DFT results

Crystal & Symmetry & System & Method & Result & measured \\
\hline
CoNaP₂S₆ & P312, No. 149 & - & r²SCAN+rVV10 & E_f -0.51 eV per atom & - \\
InNbCl6 & P312 & - & r²SCAN+rVV10 with independent particles and HSE06's gap & high-frequency dielectric constant ε∞ in the independent-particle approximation 10.96; variation of the optical absorption onset with polarisation 0.06 eV; theoretical maximum solar cell efficiency for a film 500 nm thick 26.0 %; α at λ = 589 nm 12.57 per μm & - \\
AlNaSiO₄ & P6₃, No. 173 & non-spin-polarized & r²SCAN & E_f -2.93 eV per atom & AlNaSiO4 (nepheline, P63): formation enthalpy = -2090.4 kJ/mol (298 K) \\
Be₂NbB₂ & I4/mmm, No. 139 & compare: mixture & GGA-PBE & equilibrium volume V0 (GGA-PBE) 8.69 Å3/atom; formation energy ΔEf at the Perdew–Burke–Ernzerhof level -0.438 eV per atom & - \\
Hf₉Mg₄Li₂N₁₄ & P-3m1, No. 164 & - & r²SCAN+rVV10, from the optical spectrum & plasma frequency of the conduction electrons 1.29 eV & - \\
3R-ScAgO₂ & - & - & HSE06 & calculated bandgap 3.53 eV & optical gap = 3.8 eV (powder, diffuse reflectance) \\
NaInSe2 & R-3m & - & r²SCAN+rVV10 & calculated Kane energy EP of the lowest direct interband transition 0.00 eV & - \\
H₃O₅LiS & R3, No. 146 & - & r²SCAN & rigidity modulus 9.8 GPa; Young's modulus (Y) 26 GPa & - \\